crystal  symmetry  system  functional  result  lab value
NiSbTe4  No. 10  +1.6% biaxial strain in the (010) plane, other dimensions held  PBE+D3(BJ)  mean density of states in a window of roughly ±0.2 eV centred on EF 0.598 states/eV per atom; strain-induced change in total energy 5.223 meV per atom; mean in-plane stress (negative in compression) 1.926 GPa  -
GdN  Fm-3m  -  PBE  length of lattice vector a 4.984 angstrom; ρ 9.186 g/cm^3; average nearest-neighbor distance ⟨dNN⟩ 2.492 angstrom; distance from gadolinium to the closest atom in its first coordination shell 2.492 angstrom; first-shell Gd bond distance (max.) 2.492 angstrom  a = 4.974 Å, density = 9.14 g/cm³ (cubic)
cobalt nickel silicide (CoNi2Si6)  No. 139  +2% uniaxial strain along [100]  PBE  c 16.02 angstrom; ρ 4.808 g/cm^3; average nearest-neighbor distance ⟨dNN⟩ 2.328 angstrom; distance from silicon to the closest atom in its first coordination shell 2.319 angstrom; first-shell Si bond distance (max.) 2.727 angstrom; average transverse strain -0.573 %  -
TiSi2C2Sn  No. 44  -  MACE-MPA-0 (machine-learned potential)  mean atomic volume 14.9 Å³ per atom  -
tantalum molybdenum nitride (TaMoN2)  No. 164  -  PBEsol  mean atomic volume 10.2 Å³ per atom  -
Hg2ZnTe3  Imm2  -1.5% uniaxial strain along [100]  Stillinger-Weber (force field)  mean atomic volume 31.6 Å³ per atom  -
indium vanadium oxide (InVO3)  No. 161  -2.4% uniaxial strain along [0001]  PET-OMat-S (machine-learned potential)  strain-induced change in total energy 3.331 meV per atom; uniaxial normal stress (compression negative) -3.557 GPa  -
barium lanthanum ruthenium oxide (BaLaRu2O6)  No. 225  -  PBE  mean density of states in a window of roughly ±0.2 eV centred on EF 0.580 states/eV per atom; spin polarization around the Fermi energy -38.59 %; max. atomic spin moment ms 1.112 μB  -
Rb2MnNiF6  R3m  -  r2SCAN  magnetic moment 0.20 μB/atom  -
t-ZrO2  -  -  optB88-vdW  mean atomic volume 11.4 Å³ per atom  volume = 11.13 Å³/atom (diffraction)
RuNiSi  F-43m  -  r2SCAN  bulk modulus B 210 GPa  -
Sn2Ge3Pb7  No. 156  -  PBEsol  mean atomic volume 34.7 Å³ per atom  -